According to PET-OMAD-S (machine-learned potential), Ga3 Ni2 (P-3m1, #164) has a C44 of 58.48 GPa, a VRH Poisson's ratio of 0.290, a longitudinal acoustic velocity (polycrystalline average) of 5.143 km s⁻¹, a transverse sound velocity v<sub>t</sub> of the polycrystalline aggregate of 2.796 km s⁻¹ and a Debye temperature from elastic constants of 389.8 K.
At the PBE level, I1 Na1 (Fm-3m, #225) shows a C44 of 6.98 GPa, a VRH Poisson's ratio of 0.268, a longitudinal acoustic velocity (polycrystalline average) of 2.712 km s⁻¹, a transverse sound velocity v<sub>t</sub> of the polycrystalline aggregate of 1.528 km s⁻¹ and a Debye temperature from elastic constants of 154.9 K. In the lab, I1 Na1 (Fm-3m) shows a C44 of 7.33 GPa (300 K), a Poisson's ratio of 0.271 (rock salt, single crystal, 295 K, Hill average of single-crystal constants, ultrasonic pulse), a longitudinal speed of sound of 2.731 km/s (NaCl structure, polycrystal, derived from elastic constants and density, VRH average), a transverse speed of sound of 1.518 km/s (NaCl structure, polycrystal, derived from elastic constants and density, VRH average) and a Debye temperature of 164 K (rocksalt, calorimetric, low-temperature limit).
According to PBEsol, CaF2 (Fm-3m) has a C44 of 33.50 GPa, a VRH Poisson's ratio of 0.293, a longitudinal acoustic velocity (polycrystalline average) of 6.651 km s⁻¹, a transverse sound velocity v<sub>t</sub> of the polycrystalline aggregate of 3.601 km s⁻¹ and a Debye temperature from elastic constants of 504.7 K. When it is measured, the C44 is 33.83 GPa (single crystal), the Poisson's ratio is 0.28 (single crystal, typical value), the longitudinal speed of sound is 6.655 km/s (fluorite, 298 K, Hill average of single-crystal constants, pulse ultrasonic), the transverse speed of sound is 3.664 km/s (fluorite, 298 K, Hill average of single-crystal constants, pulse ultrasonic) and the Debye temperature is 479 K (calorimetric, high-temperature value from specific heat).
At the PBEsol level, As1 Li2 Na1 (Fm-3m, #225) shows a C44 of 31.75 GPa, a VRH Poisson's ratio of 0.200, a longitudinal acoustic velocity (polycrystalline average) of 5.015 km s⁻¹, a transverse sound velocity v<sub>t</sub> of the polycrystalline aggregate of 3.072 km s⁻¹ and a Debye temperature from elastic constants of 398.6 K.
According to PBE, Ir2 P1 (Fm-3m, #225) has a C44 of 46.70 GPa, a VRH Poisson's ratio of 0.348, a longitudinal acoustic velocity (polycrystalline average) of 5.069 km s⁻¹, a transverse sound velocity v<sub>t</sub> of the polycrystalline aggregate of 2.447 km s⁻¹ and a Debye temperature from elastic constants of 335.4 K.
According to PBEsol, Fe (Fm-3m, #225) (remark: doubtful) has a C44 of 266.0 GPa, a VRH Poisson's ratio of 0.253, a longitudinal acoustic velocity (polycrystalline average) of 7.798 km s⁻¹, a transverse sound velocity v<sub>t</sub> of the polycrystalline aggregate of 4.487 km s⁻¹ and a Debye temperature from elastic constants of 691.9 K. Experiment gives Fe (Im-3m) a Poisson's ratio of 0.293 (293 K, soft), a longitudinal speed of sound of 5.95 km/s (polycrystal, 295 K) and a transverse speed of sound of 3.2 km/s (isotropic average). Experiment gives Fe (phase not stated) a Debye temperature of 453 K (32 to 95 K, calorimetric, fit over the temperature range).
At the PET-OMAD-S (machine-learned potential) level, C2 Mo1 Ta1 (P-3m1, #164) shows a C44 of 223.6 GPa, a VRH Poisson's ratio of 0.237, a longitudinal acoustic velocity (polycrystalline average) of 7.148 km s⁻¹, a transverse sound velocity v<sub>t</sub> of the polycrystalline aggregate of 4.198 km s⁻¹ and a Debye temperature from elastic constants of 627.1 K.
At the SevenNet-0 (machine-learned potential) level, Al3 Co1 Cu1 (P3m1, #156) shows a C44 of 37.58 GPa, a VRH Poisson's ratio of 0.349, a longitudinal acoustic velocity (polycrystalline average) of 6.062 km s⁻¹, a transverse sound velocity v<sub>t</sub> of the polycrystalline aggregate of 2.921 km s⁻¹ and a Debye temperature from elastic constants of 404.1 K.